DFT results

[r2SCAN+rVV10] Ag3TaTe4 (P-43m): calculated band gap = 1.43 eV
[HSE] AgBF5 (I-4, no. 82): calculated band gap = 2.89 eV
[HSE] LiZnAsO3 (P-1): calculated band gap = 4.57 eV
[HSEsol] CsBr (Cmcm, no. 63): calculated band gap = 5.45 eV [expt.: CsBr (Pm-3m): band gap = 7.3 eV]
[GGA-PBE] Rb2TiMoF6 (Fm-3m): calculated band gap = 0.00 eV
[HSE] KMn4AsTe3 (I4mm): calculated band gap = 0.29 eV
[r²SCAN] Co4Mn2WSi (P4/mmm, no. 123): calculated band gap = 0.00 eV
[HSE] NaClF2 (R-3m, no. 166): calculated band gap = 4.20 eV
[HSE] LuCsO2 (P4/nmm, no. 129): calculated band gap = 4.36 eV
[HSE] LuAuO2 (R-3m): calculated band gap = 3.54 eV
[r2SCANh] Li15Sb2As3 (P63/mmc): calculated band gap = 1.15 eV
[HSE] HgCs2F4 (I4/mmm, no. 139): calculated band gap = 3.79 eV
[r²SCAN] AuRbBr3 (I4/mmm, no. 139): calculated band gap = 0.50 eV
[r²SCAN] Eu2O2Te (I4/mmm): calculated band gap = 0.00 eV
[HSE] MgGaSe2Br (P3m1): calculated band gap = 1.98 eV
[DD-r2SCANH] HB3O4 (I2_12_12_1, no. 24): calculated band gap = 12.13 eV
[r2SCAN+U] Li3Cr2O5 (P1): calculated band gap = 0.25 eV
[GW (G0W0 from r2SCAN)] antifluorite K2Se (Fm-3m), start: r²SCAN: calculated band gap = 4.10 eV
[HSE] Mg2SbN3 (Cc, no. 9): calculated band gap = 2.48 eV
[HSEsol] SrRaI4 (I4_1/amd, no. 141): calculated band gap = 4.13 eV
[HSE] hexagonal Y2O2S: calculated band gap = 4.16 eV [expt.: band gap = 4.6 eV]
[HSE] Ag2NiO2 (C2/m): calculated band gap = 0.00 eV [expt.: band gap = 0 eV (a metal, no gap)]
[an optimally tuned hybrid] kalsilite (KAlSiO4) (P63): calculated band gap = 8.60 eV
[r2SCAN+rVV10] Sn2KCl5 (I4/mcm, no. 140): calculated band gap = 3.16 eV
[r²SCAN] PtIrNiFe2 (R3m, no. 160): calculated band gap = 0.00 eV
[HSE] K3Te2Se (P-62m): calculated band gap = 0.98 eV
[r²SCAN] AlTh2As (Pmmn, no. 59), ISPIN = 1: calculated band gap = 0.00 eV
[HSE] BiLuTe2S (R3m, no. 160): calculated band gap = 0.94 eV
[HSE] MgRa2TeO6 (Fm-3m, no. 225): calculated band gap = 3.57 eV
[G0W0 with spin-orbit coupling] Hg3Li2Cs2S5 (Cm, no. 8): calculated band gap = 2.15 eV
[HSE] AuCs2Cl4 (Cmmm, no. 65): calculated band gap = 0.95 eV
[r²SCAN] Ag2Se (R-3, no. 148): calculated band gap = 0.60 eV [expt.: Ag2Se (β, orthorhombic, P212121): band gap = 0.15 eV (bulk)]